Computed values

| crystal | symmetry | lab value | theory | remark | volume [Å³ per atom] |
|---|---|---|---|---|---|
| MnYLaKO5 | Imm2, #44 | - | HSE06 | - | 14 |
| AgCuNi2Ti8 | I4/mmm, #139 | - | HSE06 | - | 15 |
| SrMgCdSbBi | Cm, #8 | - | r²SCAN | - | 31 |
| Be2SeTe | I-42d | - | r²SCAN | - | 20 |
| VTi2HfO8 | Immm, #71 | - | PBEsol | - | 11 |
| Au5Sc | P-62m, #189 | - | r²SCAN | - | 18 |
| Cd2Sr3P4 | C2/m, #12 | - | r²SCAN | - | 25 |
| TiHfFeLiO6 | R3, #146 | - | r²SCAN | - | 11 |
| BaSr2InGaSn2 | Imm2 | - | r²SCAN | - | 34 |
| IrNb4Ti4 | I4/mmm, #139 | - | r²SCAN | - | 17 |
| BiSrO3 | R-3, #148 | BiSrO3 (P21/c): volume 15.38 Å³/atom (diffraction) | PBEsol+D3 | - | 16 |
| GdAgGe | P-62m | volume 20.92 Å³/atom (diffraction) | SevenNet-0 (machine-learned potential) | - | 22 |
| CuAg3 | P63/mmc | - | EAM (force field) | - | 16 |
| Ca3La6BC2Sn3 | C2/m, #12 | - | PBEsol | - | 27 |
| Al2NbZr3C2 | P3m1, #156 | - | PET-OMAD-S (machine-learned potential) | - | 16 |
| SrReO3 | C2/m | - | MACE-MPA-0 (machine-learned potential) | - | 16 |
| Fe2AlB2 | P4/mbm | Fe2AlB2 (Cmmm): volume 9.28 Å³/atom (diffraction) | PET-OMat-S (machine-learned potential) | - | 9 |
| Sn3CdTe4 | P4/mmm, #123 | - | MACE-MPA-0 (machine-learned potential) | - | 32 |
| CeS2 | P4/nmm, #129 | CeS2 (Pnma): volume 22.42 Å³/atom (diffraction) | PBEsol | - | 20 |
| In2SbAsSn2S2 | Pm, #6 | - | SevenNet-l3i5 (machine-learned potential) | - | 31 |
| ZnBaSe2 | P4_2/m, #84 | - | HSE06 | - | 36 |
| YScVAsO8 | I-4m2 | - | revTPSS | - | 13 |
| Ni7Mo | Amm2, #38 | - | r²SCAN | - | 11 |
| Ru2EuSi2 | I4/mmm, #139 | - | r²SCAN | - | 17 |
| Ba4C2N4Br2ICl | P1 | - | PBEsol | doubtful: it relaxed to a cell whose proportions differ from the given one's by over 8% | 26 |
| Co4FeZr | F-43m, #216 | - | MACE-MPA-0 (machine-learned potential) | - | 13 |
| V2Pd3 | Cmcm | - | MACE-MPA-0 (machine-learned potential) | - | 15 |
| Pt3Al | Pm-3m | - | MEAM (force field) | - | 14 |
| ordered ScP0.2As0.8 | Immm, #71 | - | PBEsol | - | 20 |
| AlPdMg4 | I422, #97 | - | EAM (force field) | - | 21 |
| Pt3Pd3Cr2 | Fmmm, #69 | - | PBEsol | - | 14 |
| Hf3ZrCo4Ni4In4 | P-43m | - | HSE12s | - | 16 |